Calculated properties

| Compound | Symmetry | System | Theory | Remark | Result | lab value |
|---|---|---|---|---|---|---|
| monoclinic yttrium cobalt telluride (Y3CoTe) | P21/m | (010) face, d_slab = 9.7 Å | OFR2 | - | N(E) within ~0.2 eV of EF 0.918 states/eV per atom | - |
| B-type scandium oxide | C2/m | substitutional Cu impurity at the Sc site (site 2 of 3), 1/12 substitution | r²SCAN | - | substitution energy E_sub 8.59 eV | - |
| ordered Ga0.25Al0.75P0.75As0.25 | - | (11-20)-oriented slab, approximately 10 Å thick, indexed in the ordered unit cell, with Sb on the outermost As sites | HISS+SOC | - | electron affinity 3.70 eV | - |
| trigonal hafnium tantalum niobium nitride (HfTa2NbN4) | P3m1 | (11-20) face, d_slab = 7.5 Å | HSE06 | - | N(E) within ~0.2 eV of EF 0.393 states/eV per atom | - |
| LaY3Ga4 | P4/mmm | Pb substituting for Ga, 1 in 16 | MS-PBEl | doubtful: it includes the strain energy of another functional's geometry | substitution energy E_sub 0.33 eV | - |
| tetragonal TaMo intermetallic | I4/mmm | (110) face, d_slab = 11.2 Å | r²SCAN | - | work function 4.02 eV | - |
| hexagonal potassium copper telluride (KCuTe) | P-6m2 | (11-20) face, d_slab = 19.7 Å | PBEsol | - | calculated band gap 0.89 eV | - |
| hexagonal gold antimonide (Au2Sb) | P63/mmc | (0001) face, d_slab = 17.1 Å | LDA | doubtful: it includes the strain energy of another functional's geometry | γ_surf 1.63 J/m² | - |
| monoclinic calcium zinc phosphide (CaZnP) | C2/m | (001) face, d_slab = 12.5 Å | PBEsol+D3(BJ) | doubtful: it includes the strain energy of another functional's geometry | γ_surf 0.85 J/m² | - |
| tetragonal TaCo2Ni intermetallic | I-4m2 | (100) face, d_slab = 9.0 Å | SevenNet-0 (machine-learned potential) | - | γ_surf 2.10 J/m² | - |
| hexagonal europium copper antimonide (EuCuSb) | P63/mmc | substitutional Pb impurity at the Sb site, 1/8 substitution | PBEsol | - | length of lattice vector a 4.451 Å; lattice parameter c 8.149 Å; average of the 3 shortest interatomic distances from the doping site 2.600 Å; volumetric strain based on volume per atom 0.428 % | - |
| monoclinic ordered PbSnSe0.5Te1.5 | C2/m | (010) face, d_slab = 11.1 Å | HISS | - | ionisation energy 4.66 eV | - |
| Hf2Zr2Se5Te3 | P3m1 | neutral Hf-on-Zr antisite (site 1 of 2), 36-atom cell | rMS-RPBEl | - | N(E) within ~0.4 eV of EF 0.224 states/eV per atom | - |
| hexagonal barium disilicide | P6/mmm | substitutional Au impurity at the Si site, with 6.25% gold | HSE06 | - | N(E) within ~0.4 eV of EF 0.405 states/eV per atom | - |
| La6NSe3S2 | C2/m | (010) surface, 18.4 Å film | r2SCAN+D4+SOC | - | N(E) within ~0.2 eV of EF 0.501 states/eV per atom | - |
| Co4N | Pm-3m | - | r²SCAN | - | N(E) within ~0.4 eV of EF 0.869 states/eV per atom; spin polarisation of the electronic states near the Fermi level -79.31 %; highest spin moment of any atom 2.106 μ_B | Co4N (Pm-3m): ordered moment = 1.43 μB (film, for Co, 300 K, XMCD) |
| monoclinic zirconium tantalum carbide (Zr3Ta2C5) | C2/m | substitutional W impurity at the Ta site, 1/6 substitution | vdW-DF-cx | - | N(E) within ~0.4 eV of EF 0.283 states/eV per atom | - |
| tetragonal HfPdCu intermetallic | I4mm | (110) face, d_slab = 7.1 Å | BEEF-vdW | doubtful: it includes the strain energy of another functional's geometry | γ_surf 1.62 J/m² | - |
| HfPt2S3Se3 | - | substitutional N impurity at the S site (site 2 of 3) in a sheet, 1/9 substitution | HSE06 | doubtful | electron affinity 5.12 eV | - |
| orthorhombic ordered Ta0.5Nb1.5C | Pmn21 | - | r²SCAN | - | length of lattice vector a 3.086 Å; b 10.96 Å; lattice parameter c 4.966 Å; mass per unit volume 9.567 g/cm3; mean nearest-neighbour distance 2.178 Å; minimum nearest-neighbour distance 2.168 Å | - |
| cubic MnRh2Al intermetallic | Fm-3m | (110) face, d_slab = 8.4 Å | LDA | - | net spin moment 1.05 Bohr magnetons per atom | - |
| tetragonal La2Ag3CuSn4 intermetallic | P-4m2 | - | HSE06 | - | N(E) within ~0.4 eV of EF 0.306 states/eV per atom | - |
| NbCo6Al5 | Cmmm | - | PBEsol | - | atomic volume 11.8 Å^3/atom | - |
| monoclinic Ag5Sn intermetallic | C2/m | (100) face, d_slab = 9.5 Å | r²SCAN | doubtful | N(E) within ~0.2 eV of EF 0.339 states/eV per atom | - |